Computed values

1. AlLiO2 (No. 166): MACE-MPA-0 (machine-learned potential) cell volume per atom 10 Å^3/atom [expt.: AlLiO2 (P41212): volume = 10.43 Å³/atom (345 K, diffraction)]
2. W3MoS8 (Imm2), +1% uniaxial strain along [100]: vdW-DF-cx harmonic mean of the directional hole effective masses 0.635 mₑ
3. Cs2FeGaS4 (C2): PBE largest on-site spin moment 3.350 Bohr magnetons
4. cubic HfO2: HSE06@PBE calculated electronic band gap 5.6 eV [expt.: HfO2 (monoclinic, P21/c): band gap = 6.0 eV (approximate)]
5. anatase O2Ti (No. 141), under biaxial strain of -1% in the (100) plane: HSEsol calculated lowest direct bandgap 3.951 eV [expt.: unstrained O2Ti (anatase, I41/amd): smallest direct gap = 3.5 eV]
6. AgCoInSb (No. 31): PBE ΔHf 0.1 eV per atom
7. HfZr3O8 (Pmmm), at 6 GPa: PBE lattice parameter a 3.578 angstrom, cell length b 5.060 angstrom, lattice parameter c 7.157 angstrom, calculated density 7.434 g/cc, mean NN distance 2.190 angstrom, shortest O nearest-neighbour distance 2.188 angstrom
8. CoPdSi2 (No. 4), under uniaxial strain of -3% in the [010] direction: PET-OMat-S (machine-learned potential) strain-induced change in total energy 4.900 meV/atom, uniaxial stress σ (positive in tension) -4.456 GPa